Calculated properties

rev-vdW-DF2 gives GaAs5Se6Te3 in P3m1 (-1.5% biaxial strain in the (0001) plane) a volume of 24.2 Å^3/atom.

PBEsol predicts that Au4Nb in I4/mmm has a volume of 17.0 Å^3/atom.

HSE06+D3 gives C20H16Br2 in P-1 (at 4.5 GPa) a volume of 8.6 Å^3/atom. Measurements on C20H16Br2 (P-1) at ambient pressure find a volume of 10.60 Å³/atom (133 K, diffraction).

PET-OMat-S (machine-learned potential) predicts that CoFeGeRu in P3m1 (P3m1 order with 67% unlike pairs) has a volume of 12.7 Å^3/atom.